Calculated properties

With DFT (PBE), we obtain for GaAlO3 (gallium aluminum oxide) (R32, no. 155) (+3.6% uniaxial strain along [0001]) a volume of 9.6 Å³/atom. With DFT (r2SCAN), we obtain for BiSi3 (Im-3m) (+2% biaxial strain in the (001) plane) a volume of 21.6 Å³/atom. Calculations on V9Ge2Si (P-4m2, no. 115) with DFT (PBE) yield a volume of 13.3 Å³/atom. Calculations on cubic PbTiO3 (started as Pmmm) with DFT (PBE) yield a volume of 12.5 Å³/atom. Experimentally, PbTiO3 (P4mm) has a volume of 12.68 Å³/atom (298 K, diffraction). Calculations on ordered Ca0.5Sr0.5TiO3 (Pmm2, no. 25) with DFT (r2SCAN) yield a volume of 11.8 Å³/atom. Calculations on Cs4CrPtF12 (R-3m) with DFT (PBE) yield a volume of 21.8 Å³/atom. With WC, we obtain for HfWS5 (hafnium tungsten sulfide) (I4mm, no. 107) (at 3 GPa) a volume of 32.0 Å³/atom. Calculations on NiCoPt2 (Cmmm) (-2% biaxial strain in the (010) plane) with DFT (PBEsol) yield a volume of 12.7 Å³/atom. Calculations on CrAl3O6 (chromium aluminum oxide) (R3, no. 146) (at 1.5 GPa) with PET-OMat-S (machine-learned potential) yield a volume of 9.1 Å³/atom. With DFT (PBEsol), we obtain for TiTa7Al2C6 (P3m1) (-1% biaxial strain in the (0001) plane) a volume of 12.4 Å³/atom. With r²SCAN+rVV10, we obtain for hcp Cu (P63/mmc, no. 194) (+1.6% biaxial strain in the (0001) plane) a volume of 11.6 Å³/atom. In the lab, unstrained Cu (Fm-3m) shows a volume of 11.81 Å³/atom (diffraction). With DFT (PBE), we obtain for intermetallic Pt3Cd3Sn2 (Pmm2, no. 25) a volume of 20.2 Å³/atom. With DFT (PBEsol), we obtain for FeNiO2 (iron nickel oxide) (C2/m, no. 12) a volume of 9.1 Å³/atom. Calculations on La2O2Se (P-3m1, no. 164) with WC yield a volume of 20.2 Å³/atom. Experiment gives it a volume of 20.44 Å³/atom (diffraction). Calculations on rutile (TiO2) with SevenNet-0 (machine-learned potential) yield a volume of 10.7 Å³/atom. Experiment gives it a volume of 10.41 Å³/atom (diffraction). With SevenNet-l3i5 (machine-learned potential), we obtain for TiNbCN (R3m, no. 160) a volume of 10.7 Å³/atom. Calculations on SnPtS4 (tin platinum sulfide) (P3m1, no. 156) with PBE+rVV10L yield a volume of 21.7 Å³/atom. Calculations on intermetallic NiAg9Al2 (P-3m1, no. 164) (at 2.5 GPa) with EAM (force field) yield a volume of 16.7 Å³/atom. With DFT (r2SCAN), we obtain for Ta2O5 (tantalum oxide) (Cmmm, no. 65) (+3% uniaxial strain along [100]) a volume of 14.0 Å³/atom. Measurements on unstrained Ta2O5 (Pmmm) find a volume of 12.73 Å³/atom (diffraction). With SevenNet-l3i5 (machine-learned potential), we obtain for ordered AlP0.5As0.5 (R-3m, no. 166) a volume of 17.3 Å³/atom. Calculations on HfZrCN (P21/m, no. 11) with DFT (PBEsol) yield a volume of 12.0 Å³/atom. With SevenNet-l3i5 (machine-learned potential), we obtain for intermetallic CaMg2Bi2 (P-3m1, no. 164) a volume of 30.8 Å³/atom. Measurements on it find a volume of 29.57 Å³/atom (173 K, diffraction). With CHGNet 0.3.0 (machine-learned potential), we obtain for La2ScAlO6 (lanthanum scandium aluminum oxide) (P4/mmm, no. 123) (at 2 GPa) a volume of 12.2 Å³/atom. Calculations on MoReTe4 (P-3m1) with rev-vdW-DF2 yield a volume of 25.5 Å³/atom.